Simulation summary

When a Cd atom occupying a Mn lattice site (CdMn) in CsCl-type MnPd (1/16 substitution) is calculated with PBEsol, the a-axis lattice constant is 3.063 angstrom, the average nearest-neighbor distance at the 8-coordinate dopant site is 2.699 angstrom and the ΔV_atom/V_atom is 1.263 %. We ran HISS on a Ba₂CdAsBi(110) slab [Cmc2₁] (thickness t = 9.1 Å) and found that its EA is 1.8 eV. When a neutral Se vacancy (next to 1 Fe and 2 V) in V3FeGaSe8 [R3m] (26-atom cell) is calculated with PBEsol+DMFT (remark: doubtful: the cells may differ in a second way, such as a distortion that only some of them made, so their differences needn't come from the stated change), the largest persistent d-electron local moment in the paramagnet is 2.459 μ_B and the maximum short-time (τ = 0) d-shell moment is 2.768 μ_B. We ran HSE06 on Ti5Si4 [P41212] and found that its formation energy is -0.9 eV/atom. When it is measured, the formation enthalpy is -683 kJ/mol (mass spectrometry). When LaNi₃Zn₂ [P6/mmm] is calculated with r²SCAN, the density of states within about 0.4 eV of the Fermi energy is 0.504 states/eV per atom. When an IrCoGe₄(101) slab [P4/mmm] (thickness t = 13.3 Å) is calculated with LDA, the vacuum work function is 4.9 eV. We ran PBEsol on a neutral Ga vacancy defect (VGa) in ordered PdGa₀.₂₅Al₀.₇₅ [R3] (32-atom host supercell, chemical potentials taken from the elemental phases) and found that its formation energy is 2.5 eV. We ran r²SCAN on an Al atom occupying a Ga lattice site (AlGa) in Ti₅IrGa₂ [I4/mmm] (x_Al = 25%) and found that its a-axis lattice constant is 4.539 angstrom, its unit-cell edge length c is 12.07 angstrom, its average nearest-neighbor distance at the 14-coordinate dopant site is 2.920 angstrom and its ΔV_atom/V_atom is 0.451 %. When Au₆Sn₂Bi [C2/c] is calculated with vdW-DF2 (remark: doubtful: it includes the strain energy of another functional's geometry), the formation energy is 0.1 eV/atom. When BaInSnH [P3m1] is calculated with r²SCAN, the calculated energy band gap is 0.6 eV. We ran HSE06 on Ni₄MnFe₃ [I4/mmm] (remark: doubtful: it includes the strain energy of another functional's geometry) and found that its formation energy is -0.1 eV/atom. When In incorporated on the Tb sublattice in Ba2TbSbO6 [Fm-3m, No. 225] (site fraction 1/4) is calculated with PBEsol, the a-axis lattice constant is 8.390 angstrom, the average nearest-neighbor distance at the 6-coordinate dopant site is 2.170 angstrom and the ΔV_atom/V_atom is -1.277 %. When a P atom occupying a Sb lattice site (PSb) in La₃Au₃Sb₄ [I4̄3d] (1/16 substitution) is calculated with HSE06, the a-axis lattice constant is 10.14 angstrom, the average nearest-neighbor distance at the 3-coordinate dopant site is 2.689 angstrom and the ΔV_atom/V_atom is -0.920 %. We ran PBEsol on Y₄SnTe₄ [C2/m] and found that its bulk modulus is 39 GPa. We ran DD-r2SCANH on a Ta atom occupying a Sb lattice site (TaSb) (5-fold site) in stibnite antimony trisulfide [Pnma] (1/16 substitution) (remark: doubtful: the moment doesn't fit the electron count, so bands are partly filled on this k-mesh) and found that its calculated largest spacing between adjacent energy levels near the Fermi level is 0.825 eV, its calculated energy gap between occupied and unoccupied states is 0.000 eV, its total magnetic moment per cell is 0.998 μ_B and its max. atomic spin moment ms is 0.516 μ_B. Experimentally, undoped Sb2S3 (orthorhombic, Pnma) has a band gap of 1.7 eV (300 K). When a Co₅Pd(110) slab [P4/mmm] (thickness t = 7.2 Å) is calculated with PBEsol, the vacuum work function is 4.8 eV. When a MgIrCoAl(110) slab [F4̄3m] (thickness t = 16.8 Å) is calculated with PET-OMat-S (machine-learned potential), the specific surface energy is 1.7 J m⁻². We ran PBEsol on neutral interstitial H (Hᵢ) in NaBiHf₂O₆ [R3] (40 atoms/cell) and found that its total magnetic moment per cell is 1 μ_B and its max. atomic spin moment ms is 0.180 μ_B. When a neutral Nb vacancy defect (VNb) (site 2 of 7) in Nb₁₃W₃ [Amm2] (32 atoms/cell) is calculated with r²SCAN, the density of states within about 0.4 eV of the Fermi energy is 1.074 states/eV per atom. When Fe₂NiAs [I4/mmm] is calculated with PET-OMat-S (machine-learned potential), the mean atomic volume is 12 Å³/atom. When a MgAuCu₂(100) slab [I4/mmm] (thickness t = 7.7 Å) is calculated with r2SCAN+SOC, the vacuum work function is 4.1 eV. We ran r²SCAN on a La atom occupying a Ba lattice site (LaBa) in BaSc₂ZrO₆ [Pmn2₁] (1/4 substitution) and found that its calculated largest spacing between adjacent energy levels near the Fermi level is 4.129 eV and its calculated energy gap between occupied and unoccupied states is 0.000 eV. We ran PBEsol on Hf substituting for Ni (site 1 of 2) in SrNi4O8 [R-3m] (1 in 8) and found that its a-axis lattice constant is 5.779 angstrom, its unit-cell edge length c is 17.72 angstrom, its average nearest-neighbor distance at the 6-coordinate dopant site is 2.053 angstrom and its ΔV_atom/V_atom is 4.005 %. We ran r2SCAN-L on a Si atom occupying a Bi lattice site (SiBi) in GeBiTe₃ [P2₁/m] (x_Si = 25%) and found that its density of states within about 0.4 eV of the Fermi energy is 0.499 states/eV per atom. We ran r²SCAN on Sc substituting for Hf in HfTiGa2 [P4/mmm] (1 in 8) and found that its substitutional energy is -0.2 eV. We ran PBEsol on the (100) surface of PtAg2 [P2/m] (20.8 Å film) and found that its vacuum work function is 5.0 eV. We ran vdW-DF2 on NaAuI₄O₁₂ [P1] and found that its calculated largest spacing between adjacent energy levels near the Fermi level is 2.392 eV and its calculated energy gap between occupied and unoccupied states is 2.392 eV. When NaAuI4O12 (P1) is measured, the band gap is 2.6 eV. When CuAgCr₂Sn₂Se₈ [Imm2] is calculated with LDA, the total magnetic moment per atom is 0.4 μB/atom. When Ti₈Co₃Ag [P4/mmm] is calculated with PBEsol, the a-axis lattice constant is 2.943 angstrom and the unit-cell edge length c is 20.07 angstrom. We ran PBEsol on a (100) film of Tl2HSBr (about 12 Å thick (on the ordered crystal's own axes), with Cs for the outermost Tl) and found that its ionization energy is 4.2 eV. We ran HSE06 on Sn substituting for Sb (7-fold site) in RbSb [P212121] (1 in 16) and found that its a-axis lattice constant is 7.250 angstrom, its b lattice parameter is 7.484 angstrom, its unit-cell edge length c is 12.97 angstrom, its average nearest-neighbor distance at the 2-coordinate dopant site is 2.889 angstrom and its ΔV_atom/V_atom is 0.320 %. We ran HISS+SOC on a sheet of WMo2S4Te2 [Cm] (2 layers) and found that its calculated min. direct gap is 1.796 eV.